r2SCAN gives Cs2KGaF6 (Fm-3m) (on the lattice of Rb2KGaF6) a calculated band gap of 7.73 eV.

PBEsol gives Al$_{5}$N$_{2}$P$_{2}$As (R3m) (-3% [1$\bar{1}$00] uniaxial strain, lateral dimensions fixed) a lowest ω$_{opt}$(Γ) (< 0 if imaginary) of 43.25 cm⁻¹.

PBEsol predicts that NaZn2GaO4 (I-42m) (-1% biaxial strain in the (110) plane) has a static ε$_{r}$ of 8.0.

r2SCAN+SOC predicts that Zr$_{3}$IrGa$_{5}$ (P$\bar{6}$2m) has an E$_{form}$ of -0.75 eV/atom.

vdW-DF3-opt2 predicts that ZrVSn (I4/mmm) has a DOS near E$_{F}$ (about ±0.4 eV) of 0.774 states/eV per atom.

r2SCAN gives Sc$_{2}$SiTe (R$\bar{3}$m) a lowest ω$_{opt}$(Γ) (< 0 if imaginary) of 134.4 cm⁻¹.

MACE-MPA-0 (machine-learned potential) gives Al$_{4}$TiSnO$_{10}$ (Amm2) a lowest ω$_{opt}$(Γ) (< 0 if imaginary) of 130.3 cm⁻¹.

r2SCAN gives Mg$_{3}$HgS$_{4}$ (P$\bar{4}$3m) (external pressure of 2 GPa) (remark: without LO-TO splitting) a highest Γ-point phonon frequency of 368 cm⁻¹.

r2SCAN gives Sc4TiVNi6 (C2/m) (at 10 GPa) a DOS near E$_{F}$ (about ±0.4 eV) of 0.730 states/eV per atom.

r2SCAN predicts that Ti$_{6}$Al$_{2}$As (P$\bar{6}$2m) has a DOS near E$_{F}$ (about ±0.2 eV) of 0.734 states/eV per atom.

r2SCAN predicts that MnCo$_{4}$InGa$_{2}$ (Pmmm) (remark: doubtful) has a magnetic moment of 0.64 Bohr magnetons per atom.

AM05 gives V$_{8}$Pt (I4/mmm) a DOS near E$_{F}$ (about ±0.2 eV) of 1.033 states/eV per atom.

r2SCAN predicts that LiAgSO$_{4}$ (I$\bar{4}$) (remark: doubtful) has a direction-averaged hole mass m$_{h}$ (harmonic mean) of 8.038 m_e.

vdW-DF-C09 gives ZnCdP4 (Pc) an enthalpy of mixing ΔH$_{mix}$ from the Pna21 end members CdP$_{2}$ and ZnP$_{2}$ of 11.03 meV/atom.

TASK predicts that Föppl-structure lithium peroxide (-1% [11$\bar{2}$0] uniaxial strain) has a calculated direct band gap of 3.334 eV. When unstrained LiO (P63/mmc) is measured, the optical gap is 3.0 eV (powder, 295 K, UV/Vis diffuse reflectance).

PET-OMat-S (machine-learned potential) predicts that zinc hexafluorostannate (R$\bar{3}$) (+3% (0001) biaxial strain) has an atomic volume of 15.2 A^3/atom. When unstrained ZnSnF6 (R-3) is measured, the volume is 13.55 Å³/atom (diffraction).

LDA gives FeRhPt4 (Amm2) (on the lattice of FeRhNi4) a magnetic moment of 0.53 Bohr magnetons per atom.

r2SCAN+rVV10 predicts that AlBN$_{2}$ (Pm) (+1.2% (100) biaxial strain) has a lattice parameter along the a axis of 3.124 Å, a b of 2.816 Å, a c-axis length of 4.477 Å, a crystal density of 2.852 g/cm³, an average distance from each atom to its closest neighbor of 1.533 Å and a minimum first-shell distance around B of 1.368 Å.

LDA gives PdSiS$_{4}$ (P$\bar{1}$) an atomic volume of 17.5 A^3/atom.

PBE0-1/3 predicts that Cd$_{2}$OSe (Pnma) has a calculated band gap of 1.58 eV.

rVV10 predicts that NbCdI$_{4}$ (C2/m) (at the lattice parameters of VCdI$_{4}$) has a DOS near E$_{F}$ (about ±0.2 eV) of 1.053 states/eV per atom.

HSE12s gives Co$_{3}$Ag$_{2}$Ni$_{3}$ (P3m1) (remark: doubtful: the cell isn't fully relaxed) an atomic volume of 14.4 A^3/atom.

HSE06 predicts that Y6TeO12 (R-3) has a calculated band gap of 4.95 eV.

r2SCAN predicts that Sr2MgTeO6 (C2/m) has a calculated band gap of 3.53 eV.